Computed values

Calculations on Bi1 La1 O2 Se1 (I4mm) with r2SCAN meta-GGA yield a density of 7.79 g/cm³, an energy above competing phases of 6 meV/atom and a cohesive energy of 5.11 eV/atom.
With Boltzmann equation in PET-MAD, on a structure that the potential relaxed and DFT didn't, we obtain for LiIrS2 (lithium iridium sulfide) (P-3m1) (temperature: 300) a share of the lattice thermal conductivity that is tunnelling between modes at 300 K by the Boltzmann equation in a learned potential of 1 %, a share of the heat-carrying phonons' scattering that is by four-phonon collisions at 300 K by the Boltzmann equation in a learned potential of 5 % and a free path beyond which half of the heat is carried at 300 K by the Boltzmann equation in a learned potential of 37.2 nm.
With r2SCAN meta-GGA, we obtain for CaPdP (calcium palladium phosphide) (P-6m2) a least plasma energy over polarisations of 2.56 eV, a share of sunlight that a flat surface absorbs of 47 %, a plasmonic quality −ε1/ε2 at 800 nm of 1.41, a reflectance at 800 nm of 59 %, a transmittance of daylight through a film 10 nm thick of 54 % and a contrast of the reflectance between polarisations at 800 nm of 60 points.
Calculations on SrSnSeS (I-4m2) with vdW-DF3-opt2 yield an energy of formation of -1.33 eV/atom.
Experimentally, TaGe2 (P6222) has a volume of 15.79 Å³/atom (diffraction). Calculations on TaGe2 (P6222) with r2SCAN+rVV10 yield a volume of 15.9 Å³/atom.
With r2SCAN+rVV10, we obtain for YCCl (C2/m) a density of 3.82 g/cm³, an energy above competing phases of 17 meV/atom, a cohesive energy of 6.00 eV/atom and a states at Fermi level of 0.24 per eV per atom.
With r2SCAN meta-GGA, we obtain for the Ba-Hg-Pb compound BaHg3Pb3 (R3m) a calculated band gap of 0.00 eV.
Calculations on YCuOTe (P4/nmm) with DFT (PBE) yield a density of 6.50 g/cm³, an energy above competing phases of 44 meV/atom and a cohesive energy of 5.13 eV/atom.
With HSE06+D3, we obtain for AsSeCl (P21/c) a calculated band gap of 1.82 eV.
Measurements on BeF2 (amorphous) find a Debye temperature of 390 K (low-temperature limit). With r2SCAN+rVV10, from the elastic constants, we obtain for BeF2 (P1) a longitudinal sound speed of a polycrystal of 4.20 km/s, a shear sound speed of a polycrystal of 2.87 km/s and a Debye temperature from the elastic constants of 366 K.
With r2SCAN meta-GGA, we obtain for NaAuTe (sodium gold telluride) (Cmme) a static permittivity of 10.9.
Calculations on Li2PdP (lithium palladium phosphide) (P63/mmc) with r2SCAN meta-GGA yield a net moment of 0.00 μB/atom.